DFT results

| Compound | Space group | Case | Theory | Remark | Result | measured |
|---|---|---|---|---|---|---|
| Ga3RhLa | No. 107 | on the lattice of LaRhSi3 | DFT-r2SCAN | - | density of states N(E) averaged over approximately EF ± 0.2 eV 0.520 states/eV per atom | - |
| AlRh2Li | No. 225 | on the lattice of MnRh2Al | LAK | - | density of states N(E) averaged over approximately EF ± 0.2 eV 0.562 states/eV per atom; ⟨vF⟩ 6.492 10⁵ m/s | - |
| gamma′-AlNi3 | No. 221 | +3.6% biaxial strain in the (110) plane, other dimensions held | HISS | - | density of states N(E) averaged over approximately EF ± 0.2 eV 0.256 states/eV per atom; near-EF spin polarization 17.28 %; maximum local spin moment 0.595 μB; total energy per atom referenced to zero strain 35.27 meV per atom; average in-plane stress (tensile positive) 12.56 GPa | unstrained AlNi3 (cubic Cu3Au type (L1_2), Pm-3m): ordered moment 0.075 μB (for Ni, magnetisation) |
| SnZnTi2 | No. 123 | - | DFT-r2SCAN | - | density of states N(E) averaged over approximately EF ± 0.2 eV 0.679 states/eV per atom; ⟨vF⟩ 3.981 10⁵ m/s | - |
| InTi5 | No. 189 | -1% biaxial strain in the (0001) plane | DFT-HSE06 | - | density of states N(E) averaged over approximately EF ± 0.2 eV 0.556 states/eV per atom; total energy per atom referenced to zero strain 3.012 meV per atom; average in-plane stress (tensile positive) -2.756 GPa | - |
| BaYTe2 | P4/mmm | - | DFT-HSE06 | - | density of states N(E) averaged over approximately EF ± 0.2 eV 0.361 states/eV per atom; ⟨vF⟩ 7.020 10⁵ m/s | - |
| SiSbTe3 | No. 11 | - | SCAN | doubtful | density of states N(E) averaged over approximately EF ± 0.2 eV 0.443 states/eV per atom | - |
| Pd3Si2 | No. 166 | +2.4% biaxial strain in the (0001) plane, other dimensions held | DFT (LDA) | - | density of states N(E) averaged over approximately EF ± 0.2 eV 0.504 states/eV per atom | - |
| ZnZrY2 | No. 99 | - | r²SCAN+SOC | - | density of states N(E) averaged over approximately EF ± 0.2 eV 1.341 states/eV per atom; ⟨vF⟩ 1.984 10⁵ m/s | - |
| RuY2Si2 | No. 127 | - | r²SCAN-L | - | density of states N(E) averaged over approximately EF ± 0.2 eV 0.500 states/eV per atom | - |
| PdTa8 | No. 139 | at 3 GPa | TM | - | density of states N(E) averaged over approximately EF ± 0.2 eV 0.750 states/eV per atom | - |
| Sn2CuAu2Co | No. 71 | +1.5% uniaxial strain along [100], other dimensions held | DFT-PBEsol | not the ground state | density of states N(E) averaged over approximately EF ± 0.2 eV 0.659 states/eV per atom; near-EF spin polarization -36.31 %; maximum local spin moment 0.964 μB; total energy per atom referenced to zero strain 1.864 meV per atom; uniaxial stress (+ tensile, − compressive) 2.179 GPa | - |
| WTa3Ti2C3 | No. 156 | - | DFT (LDA) | - | density of states N(E) averaged over approximately EF ± 0.2 eV 0.623 states/eV per atom | - |
| Ni4ZrMg | No. 216 | - | PBEsol+SOC | - | density of states N(E) averaged over approximately EF ± 0.2 eV 0.608 states/eV per atom | - |
| Cu6InSn | P-6m2 | on the lattice of Ni6InSn | DFT-HSE06 | - | density of states N(E) averaged over approximately EF ± 0.2 eV 0.213 states/eV per atom | - |
| Ag5La | No. 216 | - | mBEEF | - | density of states N(E) averaged over approximately EF ± 0.2 eV 0.588 states/eV per atom | - |
| Rh3Zr2Y | No. 123 | - | DFT-r2SCAN | - | density of states N(E) averaged over approximately EF ± 0.2 eV 0.767 states/eV per atom | - |
| SnPdF6 | No. 148 | +0.75% biaxial strain in the (0001) plane | vdW-DF-cx | - | density of states N(E) averaged over approximately EF ± 0.2 eV 0.853 states/eV per atom | - |
| SrEuSb2As2 | No. 6 | - | DFT-HSE06 | - | density of states N(E) averaged over approximately EF ± 0.2 eV 0.279 states/eV per atom; maximum local spin moment 6.893 μB | - |
| CaGe | No. 63 | +3% biaxial strain in the (001) plane, other dimensions held | DFT-HSE06 | - | density of states N(E) averaged over approximately EF ± 0.2 eV 0.319 states/eV per atom; total energy per atom referenced to zero strain 15.62 meV per atom; average in-plane stress (tensile positive) 3.063 GPa | - |
| CuTi2Ge | No. 123 | - | DFT-HSE06 | - | density of states N(E) averaged over approximately EF ± 0.2 eV 0.675 states/eV per atom; ⟨vF⟩ 3.375 10⁵ m/s | - |
| MoSTe | No. 12 | on the lattice of HfSTe | r²SCAN+rVV10 | - | density of states N(E) averaged over approximately EF ± 0.2 eV 0.735 states/eV per atom; near-EF spin polarization 84.47 %; maximum local spin moment 1.951 μB | - |
| Pb5C2Ge3 | No. 8 | - | DFT (LDA) | - | density of states N(E) averaged over approximately EF ± 0.2 eV 0.098 states/eV per atom | - |
| AlGaRu2 | No. 225 | on the lattice of Co2GaAl | LDA (VWN) | - | density of states N(E) averaged over approximately EF ± 0.2 eV 0.659 states/eV per atom; ⟨vF⟩ 5.964 10⁵ m/s | - |